Compound, Symmetry, Case, experimental value, Method, Remark, Result
scandium indium aluminum nitride (ScInAlN3), No. 44, -, -, SevenNet-l3i5 (machine-learned potential), -, enthalpy of formation -0.84 eV atom⁻¹
tin tungsten molybdenum sulfide (SnW2MoS8), No. 156, -3% uniaxial strain parallel to [11-20], -, r²SCAN+D3(BJ), -, volume per atom 18.6 Å³/atom
intermetallic PdPtNi2, No. 166, same cell size and shape as FePtNi2, -, PBE, -, net magnetization 0.49 μ_B/atom
intermetallic LaAuCdCu, No. 216, -, -, SevenNet-l3i5 (machine-learned potential), without LO-TO splitting, highest-frequency Γ mode without LO–TO splitting 114 1/cm
calcium titanium tin oxide (Ca2TiSnO6), No. 25, at p = 16 GPa, -, PBE, doubtful, CBM effective mass 1.59 m_e
Sn2GeSe6, No. 162, "biaxial ε∥ = -1.2%, (0001) plane", -, TASK, -, calculated Eg (direct) 1.466 eV
CdMn3Te4, P-3m1, +2% uniaxial strain along [11-20], -, SevenNet-0 (machine-learned potential), not the ground state, volume per atom 24.9 Å³/atom
calcium zirconium tin oxide (Ca2ZrSnO6), No. 123, -, -, PBEsol, -, CBM effective mass 0.36 m_e
hexagonal boron nitride, -, +3.38% shear deformation between [1-100] and [11-20], -, rev-vdW-DF2, -, ⟨dNN⟩ 1.437 Å; shortest center-to-vertex distance in the N coordination polyhedron 1.437 Å; longest N bond length in the first coordination shell 1.462 Å
niobium cobalt nickel silicide (Nb2CoNiSi2), No. 166, same cell size and shape as W2CoNiSi2, -, LDA, -, electronic DOS in a window of about ±0.2 eV centered on the Fermi energy 0.939 states/eV per atom
CsCl-type CaCd, -, -, -, PBEsol, -, electronic DOS in a window of about ±0.2 eV centered on the Fermi energy 0.642 states/eV per atom
tetragonal hafnium oxide, -, "biaxial ε∥ = -1.5%, (110) plane", unstrained HfO2 (P21/c): volume 11.53 Å³/atom (diffraction), PBE, -, volume per atom 11.0 Å³/atom